According to DFT (PBEsol), zinc-blende ZnS (F-43m, cubic) (pressure: 7.5 GPa) has a compression modulus of 111 GPa. In experiments on ZnS (zincblende, F-43m) at ambient pressure, the bulk modulus is 77 GPa. According to DFT (PBEsol), rutile MgF2 (P42/mnm) (at 6 GPa) has a softest optical mode frequency at q = 0 (negative if unstable) of 47.37 cm-1, a direction-averaged lattice contribution to the thermal conductivity at 300 K of 21.14 W/m·K, a lattice thermal conductivity perpendicular to the c axis at 300 K of 17.55 W/m·K, a κ_L,c(300 K) of 28.33 W/m·K and a directionally averaged lattice thermal conductivity at 300 K without isotope scattering of 21.41 W/m·K. As measured, MgF2 (P42/mnm) at ambient pressure has a thermal conductivity of 15 W/(m K) (293 K) and a thermal conductivity of 21 W/(m K) (single crystal, in the basal plane). As measured, MgF2 (rutile, P42/mnm) at ambient pressure has a thermal conductivity of 21 W/(m K) (single crystal, along c, 300 K). According to r2SCAN meta-GGA, rock-salt ZrN (Fm-3m) (-1.5% biaxial strain in the (001) plane) has an average volume per atom of 11.8 Å3/atom. Experimentally, unstrained ZrN (Fm-3m) has a volume of 11.99 Å³/atom (diffraction). At the HSE06 hybrid DFT level, antifluorite Mg2Ge (Fm-3m) shows a calculated electronic band gap of 0.52 eV. Experimentally, it has a band gap of 0.55 eV (polycrystal, thermal gap, extrapolated to 0 K). According to optB88-vdW, bcc Li ((001)-plane biaxial strain: -1.5%) has an ab-plane ρ × λ of 9.334 10⁻¹⁶ Ω m², a ρ × λ parallel to the c axis of 9.365 10⁻¹⁶ Ω m², a strain energy per atom of -0.111 meV per atom and a mean in-plane stress σ_∥ (positive = tensile) of -0.070 GPa. According to r2SCAN meta-GGA, CaCN₂ (R-3m, rhombohedral) ((0001)-plane biaxial strain: +0.8%) has a unit cell dimension a of 3.718 Å, a c-axis length of 14.77 Å, a volumetric mass density of 2.257 g/cm^3, a ⟨d_NN⟩ of 1.542 Å, a shortest Ca–neighbor distance in the first coordination shell of 2.474 Å and a longest Ca bond length in the first coordination shell of 2.474 Å. Experiment gives unstrained CaCN2 (R-3m) a = 3.701, c = 14.714 Å (diffraction). Experiment gives unstrained CaCN2 (hexagonal, R-3m) a density of 2.29 g/cm³ (298 K). At the GFN1-xTB (tight binding) level, zinc-blende GaP (F-43m, cubic) ((001)-plane biaxial strain: +1.2%) shows a strain energy per atom of 2.104 meV per atom and a mean in-plane stress σ_∥ (positive = tensile) of 1.226 GPa. At the DFT (PBE) level, TlLuS₂ (R-3m, rhombohedral) shows a calculated E_g (direct) of 2.389 eV. At the vdW-DF-cx level, delafossite CuAlO₂ (R-3m, rhombohedral) shows an average volume per atom of 10.1 Å3/atom. Measurements on it find a volume of 10.04 Å³/atom (diffraction). According to revPBE, SnGe (F-43m) (-1.5% biaxial strain in the (001) plane) has a calculated electronic band gap of 0.00 eV. According to DFT (PBEsol), TaRhW₂ (P4/mmm, tetragonal) has a softest optical mode frequency at q = 0 (negative if unstable) of 104.3 cm-1. At the DFT (PBEsol) level, rock-salt SrO shows an aggregate compressional wave velocity V_P of 5.829 km/s, a shear sound speed (polycrystalline) of 3.416 km/s and a Debye temperature derived from elastic moduli of 440.2 K. Measurements on it find a longitudinal speed of sound of 5.817 km/s (rock salt, single crystal, 298 K, Hill average from single-crystal constants, ultrasonic pulse), a transverse speed of sound of 3.423 km/s (rock salt, single crystal, 298 K, Hill average from single-crystal constants, ultrasonic pulse) and a Debye temperature of 438.5 K (rock salt, 296 K, from elastic constants, Hill average of single-crystal elastic constants, ultrasonic pulse).